{"formula": "Ga3FeSc3Ge2", "sg": "P-62m, no. 189", "xc": "SevenNet-l3i5 (machine-learned potential)", "mean atomic volume [A^3/atom]": 17}
{"formula": "TaBiSr2O6", "sg": "Fm-3m, no. 225", "xc": "MS0", "mean atomic volume [A^3/atom]": 15}
{"formula": "GaLi3N2", "sg": "Ia-3, no. 206", "case": "-2% (110) biaxial strain", "xc": "DFT-PBEsol", "mean atomic volume [A^3/atom]": 9, "measured": "unstrained GaLi3N2 (Ia-3): volume = 9.20 Å³/atom (diffraction)"}
{"formula": "CuNiCo2", "sg": "P2_1/m, no. 11", "case": "+1.5% axial strain in the [100] direction", "xc": "PET-OMat-S (machine-learned potential)", "mean atomic volume [A^3/atom]": 11}
{"formula": "KRbC2", "sg": "Pmmn, no. 59", "xc": "PET-OMAD-S (machine-learned potential)", "mean atomic volume [A^3/atom]": 25}
{"formula": "SnZnPb2Te4", "sg": "P4/mmm, no. 123", "xc": "SOGGA", "mean atomic volume [A^3/atom]": 30}
{"formula": "bct Sn", "sg": "I4/mmm, no. 139", "xc": "SevenNet-l3i5 (machine-learned potential)", "mean atomic volume [A^3/atom]": 28, "measured": "volume = 29.51 Å³/atom (diffraction)"}
{"formula": "SnCoCd2", "sg": "P6_3/mmc, no. 194", "xc": "DFT-PBEsol", "mean atomic volume [A^3/atom]": 18}
{"formula": "MgHg3CdTe5", "sg": "R3m, no. 160", "case": "under an applied pressure of 6 GPa", "xc": "SevenNet-l3i5+D3(BJ) (machine-learned potential)", "mean atomic volume [A^3/atom]": 31}
{"formula": "Au4Ga", "sg": "I-42m", "xc": "BEEF-vdW", "mean atomic volume [A^3/atom]": 20}
{"formula": "Pd2TeSeS2", "sg": "P1, no. 1", "case": "+0.5% (001) biaxial strain", "xc": "DFT-r2SCAN", "mean atomic volume [A^3/atom]": 23}
{"formula": "PbCaCs2Br6", "sg": "Fm-3m, no. 225", "xc": "DFT-r2SCAN", "mean atomic volume [A^3/atom]": 40}
{"formula": "Ge3Sn2SeTe4", "sg": "Imm2", "case": "+1% biaxial strain in the (001) plane", "xc": "DFT-r2SCAN", "mean atomic volume [A^3/atom]": 29}
{"formula": "Ga3PtRu2", "sg": "P4/mmm, no. 123", "xc": "DFT (LDA)", "mean atomic volume [A^3/atom]": 14}
{"formula": "SrCu2GeS4", "sg": "I-42m, no. 121", "xc": "DFT-PBEsol", "mean atomic volume [A^3/atom]": 20, "measured": "SrCu2GeS4 (P32): volume = 20.81 Å³/atom (diffraction)"}
{"formula": "Ga2Cu3Pt2", "sg": "R3m, no. 160", "xc": "DFT-r2SCAN", "mean atomic volume [A^3/atom]": 14}
{"formula": "Ga4InAlCu2La2", "sg": "Pmm2, no. 25", "case": "+0.75% (100) biaxial strain", "xc": "DFT-PBEsol", "mean atomic volume [A^3/atom]": 20}
{"formula": "AgScCs2Cl6", "sg": "Fm-3m, no. 225", "xc": "DFT-PBEsol", "mean atomic volume [A^3/atom]": 27}
{"formula": "Zn2Hg2CdS5", "sg": "R3m, no. 160", "xc": "DFT-PBEsol", "mean atomic volume [A^3/atom]": 23}
{"formula": "V2NbZrGe2", "sg": "P4mm, no. 99", "xc": "DFT-PBEsol", "mean atomic volume [A^3/atom]": 16}
{"formula": "SnGa5Ba5", "sg": "P-6m2, no. 187", "case": "+2.4% (0001) biaxial strain", "xc": "DFT-HSE06", "mean atomic volume [A^3/atom]": 32}
{"formula": "AlWO4", "sg": "Pmmm, no. 47", "xc": "PET-OMAD-S (machine-learned potential)", "mean atomic volume [A^3/atom]": 10, "measured": "AlWO4 (C2/m): volume = 9.78 Å³/atom (diffraction)"}
{"formula": "Al2CoIr2FeZr2", "sg": "P-4m2, no. 115", "xc": "PET-OMat-S (machine-learned potential)", "mean atomic volume [A^3/atom]": 15}
{"formula": "tetragonal HfSrO3", "sg": "I4/mcm, no. 140", "case": "-0.75% axial strain in the [110] direction", "xc": "DFT-PBEsol", "mean atomic volume [A^3/atom]": 13}
{"formula": "NiAgSn6", "sg": "P-3", "xc": "DFT-PBEsol", "mean atomic volume [A^3/atom]": 23}
{"formula": "GaIn2As3", "sg": "I4/mmm, no. 139", "xc": "DFT-r2SCAN", "mean atomic volume [A^3/atom]": 22}
{"formula": "YP", "sg": "Fm-3m, no. 225", "xc": "DFT (LDA)", "mean atomic volume [A^3/atom]": 21, "measured": "volume = 22.69 Å³/atom (diffraction)"}
{"formula": "MnHgTe2", "sg": "P3m1, no. 156", "xc": "vdW-DF2", "remark": "not the ground state", "mean atomic volume [A^3/atom]": 37}
{"formula": "AlMn2B2 MAB phase", "case": "+1% axial strain in the [001] direction", "xc": "DFT-HSE06", "mean atomic volume [A^3/atom]": 9, "measured": "unstrained AlMn2B2 (Cmmm): volume = 9.35 Å³/atom (diffraction)"}
{"formula": "β1-AlCu3", "xc": "CHGNet 0.3.0 (machine-learned potential)", "mean atomic volume [A^3/atom]": 12}
{"formula": "Mn2Rh3Ge", "sg": "P-3m1", "case": "at 9 GPa", "xc": "SevenNet-0 (machine-learned potential)", "mean atomic volume [A^3/atom]": 13}
{"formula": "PtBaRb2O4", "sg": "I-4m2, no. 119", "xc": "DFT-r2SCAN", "mean atomic volume [A^3/atom]": 19}